DFT (PBEsol) predicts that a (110) slab of tetragonal TiAuAl (I4mm, no. 107) (6.2 Å film) has a work function of 4.37 eV.
hybrid DFT (HSE06) gives a neutral Si-on-Sn antisite (site 1 of 3) in Sn3Ge9Si2 (P1) (28-atom cell) a calculated widest band gap in the vicinity of the Fermi level of 0.413 eV and a calculated electronic gap between occupied and empty levels of 0.413 eV.
MS2 gives a nanosheet of rhombohedral ZrS2 (R-3m, no. 166) (2 layers) an electron effective mass m* of 0.51 m_e.
DFT (PBEsol) gives a film, in (001) orientation, of KHgSe (about 7 Å thick (on the ordered crystal's own axes), with Rb for the outermost K) an ionization energy of 2.90 eV.
r2SCAN+rVV10 predicts that cubic CuMnFe4O8 (F-43m, no. 216) has a D(E) averaged from about 0.4 eV below to about 0.4 eV above EF of 0.450 states/eV per atom, a spin polarization P close to the Fermi level of 62.34 % and a maximum spin magnetic moment on a single atom of 4.059 μB.
As measured, undoped Ag2CdGeS4 (Pna21) has a band gap of 2.32 eV (UV/vis/NIR diffuse reflectance). GW (G0W0 from HSE06) gives gallium incorporated on the silver sublattice in orthorhombic Ag2CdGeS4 (Pmn21, no. 31) (1 in 8) a calculated widest band gap in the vicinity of the Fermi level of 1.982 eV and a calculated electronic gap between occupied and empty levels of 1.982 eV.
MS-PBEl predicts that a (010) slab of TiNiSi-type TiPtGe (5.8 Å film) has a work function of 4.43 eV.
SevenNet-l3i5 (machine-learned potential) gives tetragonal Co3Ni4Cu (P4mm, no. 99) an enthalpy of formation of 0.00 eV/atom.
DFT (r2SCAN) predicts that sodium incorporated on the potassium sublattice in hexagonal KICl2 (P63/mmc, no. 194) (1 in 8) has a calculated widest band gap in the vicinity of the Fermi level of 2.235 eV and a calculated electronic gap between occupied and empty levels of 2.235 eV.
DFT (r2SCAN) predicts that a neutral Zn-on-Ti antisite in ZnTiN2 (I-42d) (40-atom cell, from the pure elements) has a formation enthalpy of 7.01 eV.
DFT (r2SCAN) predicts that a (100) slab of tetragonal TiTaSb (I4/mmm, no. 139) (4.0 Å film) has a D(E) averaged from about 0.2 eV below to about 0.2 eV above EF of 1.295 states/eV per atom.
DFT-LDA gives a (100) slab of tetragonal Np2Rh2In (P4/mbm, no. 127) (3.7 Å film) (remark: doubtful: differences from other cells or methods may come from unequal k-meshes, smearings or other settings) a maximum spin magnetic moment on a single atom of 3.369 μB.
hybrid DFT (HSE06) gives a film, in (10-10) orientation, of La6GaSb2 (about 15 Å thick (on the ordered crystal's own axes), with Y for the outermost La) a work function of 3.01 eV.
WC gives a neutral H interstitial in La3Ti4O12 (Amm2) (38-atom cell) a D(E) averaged from about 0.4 eV below to about 0.4 eV above EF of 0.294 states/eV per atom.
HSEsol predicts that a (110) slab of tetragonal Pb4GeTe5 (I4, no. 79) (7.1 Å film) has an ionization energy of 4.95 eV.
DFT (r2SCAN) predicts that tetragonal VIr2Co (P4/mmm, no. 123) has a D(E) averaged from about 0.4 eV below to about 0.4 eV above EF of 0.620 states/eV per atom.
DFT (r2SCAN) gives neutral copper in an interstitial position in triclinic Cd10SSe5Te4 (P1, no. 1) (40-atom cell) a calculated widest band gap in the vicinity of the Fermi level of 0.552 eV and a calculated electronic gap between occupied and empty levels of 0.000 eV.
DFT (PBEsol) gives orthorhombic Lu2ZrO5 (Cmcm, no. 63) a calculated E_gap of 4.03 eV.
hybrid DFT (HSE06) gives arsenic incorporated on the nitrogen sublattice (site 1 of 3) in monoclinic In2Al2N3P (Pm, no. 6) (1 in 12) (remark: doubtful: it includes the strain energy of another functional's geometry) a substitutional energy of -0.20 eV.
r2SCAN+SOC predicts that a neutral nitrogen vacancy defect (6-fold site) in rhombohedral Hf3Zr3TiN8 (R-3m, no. 166) (60-atom cell) (remark: doubtful) has a D(E) averaged from about 0.4 eV below to about 0.4 eV above EF of 0.221 states/eV per atom.
DFT-LDA predicts that a film, in (100) orientation, of CaScTaIr2 (about 9 Å thick, with Cu for the outermost Ir) has a D(E) averaged from about 0.2 eV below to about 0.2 eV above EF of 0.952 states/eV per atom and a maximum spin magnetic moment on a single atom of 0.000 μB.
hybrid DFT (HSE06) gives the (100) surface of Cs2CaI4 (I4/mmm) (12.1 Å film) a calculated Eg^dir of 4.812 eV.
HSE06+D3(BJ) predicts that tellurium incorporated on the bromine sublattice in tetragonal BaH5O3Br (P4/nmm, no. 129) (1 in 4) (remark: doubtful: it includes the strain energy of another functional's geometry) has a substitutional energy of 3.59 eV.
DFT (PBEsol) gives a (10-11) slab of rhombohedral Ta7Ir6 (R-3m, no. 166) (13.4 Å film) a D(E) averaged from about 0.2 eV below to about 0.2 eV above EF of 0.972 states/eV per atom.